We ran DFT-HSE06 on scheelite-type DyNbO4 and found that its E_form is -3.3 eV atom⁻¹.
When α-Al2O3 in R-3c is calculated with PBE0, the total (electronic + ionic) dielectric constant is 10. When it is measured, the static permittivity is 9.7 (at 10 GHz, substrate).
When RbVO3 in Pbcm is calculated with DFT-HSE06, the calculated VBM–CBM gap is 4.7 eV. In experiments on RbVO3 (Pbcm), the band gap is 3.1 eV (powder, 295 K, diffuse reflectance).
We ran DFT-r2SCAN on Cu6ZnAl3 in P2_1/m and found that its ρ is 7.01 g/cm³, its energy relative to competing phases is 14 meV/atom, its cohesive energy Ec is 3.76 eV atom⁻¹ and its electronic density of states at the Fermi level N(EF) is 0.25 per eV per atom.
When the CaIrSn2(112) surface in Cmcm is calculated with r2SCAN+rVV10, the surface energy per unit area is 1.1 J m⁻².
When SrCdBi2 in I4/mmm is calculated with Meep, on r2SCAN+rVV10, the dense-line contrast of the mask is 93.3 % and the best focus (BF) difference between two pitches on the photomask is 15.7 nm.
When Co4Ni3 in R-3m is calculated with r2SCAN+rVV10, for the best-conducting or the mean polarisation (remark: above a zero of ε1 at 10.63 eV that is too damped to count), the first plasmon energy Ep (best-conducting or mean polarisation) is 11.95 eV.
We ran r2SCAN+rVV10 on the AgGaTeS(010) surface in Cc and found that its VBM depth below vacuum is 5.7 eV.